We ran HSE06 on SnHfSe$_{3}$S (P1, No. 1) (remark: doubtful: it includes the strain energy of another functional's geometry) and found that its energy relative to the composition-weighted average of HfSnS$_{4}$ and HfSnSe$_{4}$ in their Pc forms is 7.451 meV per atom.

When a sheet of WMoS2Te2 (Cm) (2 layers) is calculated with r2SCAN+D3(BJ), the calculated band gap is 0.00 eV.

When the (1 0 0) surface plane of monoclinic NbAlO$_{4}$ (film thickness 5.8 Å) is calculated with PBEsol, the ionization potential is 7.58 eV.

We ran PET-OMat-S (machine-learned potential) on P substituting for C (site 2 of 5) in SiC (P3m1) (1 in 20) and found that its substitution energy E$_{sub}$ is 1.78 eV.

When the (11-20) surface of hcp Rh (P63/mmc) (5.5 Å film) is calculated with PBEsol, the workfunction is 4.76 eV. Experimentally, Rh (fcc, Fm-3m) has a work function of 4.75 eV (polycrystal).

When zinc-blende SnC (F$\bar{4}$3m, No. 216) is calculated with optB88-vdW, the ν$_{VRH}$ is 0.189, the speed of sound (longitudinal, polycrystalline) is 6.019 km/s, the isotropic aggregate V$_{S}$ is 3.727 km/s and the θ$_{D}$^el is 478.9 K.

We ran r2SCAN+D3(BJ) on a neutral S-on-Se antisite (site 1 of 2) in Ga2SeS (P3m1) (32-atom cell, from the pure elements) (remark: doubtful: it includes the strain energy of another functional's geometry) and found that its E$_{form}$ is -0.32 eV.

When Al incorporated on the Si sublattice (Al$_{\mathrm{Si}}$) (site 3 of 5) in Sn$_{2}$Si$_{5}$Ge$_{7}$ (Cm, No. 8) (1 of 15 replaced) is calculated with AM05, the calculated gap between the highest occupied and lowest unoccupied levels is 0.000 eV.

We ran PBE on Sn$_{2}$CuAu (P$\bar{3}$m1, No. 164) and found that its ΔE$_{f}$ is -0.12 eV per atom.

When B3As2N (Cmc21) is calculated with PBEsol, the average electronic part of the relative permittivity is 9.384 and the zero-frequency electronic refractive index (directional average) is 3.063.

We ran HSE06 on neutral Zn on the Mg site (Zn$_{\mathrm{Mg}}$) (site 2 of 2) in Zn$_{2}$MgO$_{3}$ (Cm, No. 8) (calculated in a cell of 36 atoms) and found that its calculated largest gap near E$_{F}$ is 3.019 eV and its calculated gap between the highest occupied and lowest unoccupied levels is 3.019 eV. Experimentally, Zn2MgO3 (alloy, P63mc) has a band gap of 3.99 eV (film, optical transmission).

When a neutral N vacancy (V$_{\mathrm{N}}$) (next to 2 Ti and 4 Zr) in Ti$_{3}$Zr$_{2}$N$_{5}$ (C2/m, No. 12) (30-atom cell, chemical potentials of the pure elements) is calculated with r2SCAN+rVV10 (remark: doubtful: it includes the strain energy of another functional's geometry), the E$_{form}$ is 3.62 eV.

When the (11-20) surface of BaAlSiH (P3m1) (4.3 Å film) is calculated with PBEsol, the electron affinity χ is 3.11 eV.

When Ca$_{2}$SrF$_{6}$ (P$\bar{3}$m1, No. 164) is calculated with PBEsol, the unit-cell parameter a is 3.921 Å, the unit cell dimension c is 9.566 Å, the crystal density is 3.674 g cm⁻³, the average nearest-neighbor distance is 2.349 Å and the minimum interatomic distance is 2.310 Å.

We ran HSE06@PBE on a sheet of CdSnCl4 (C2/m) (2 layers) and found that its electron affinity χ is 3.50 eV.

When the (11$\bar{2}$0) surface plane of GeSiCSn (P3m1, No. 156) (film thickness 3.7 Å) is calculated with PBEsol, the average nearest-neighbor distance is 1.992 Å, the separation of the film's two opposite outermost atomic planes is 2.901 Å and the minimum interatomic distance is 1.771 Å.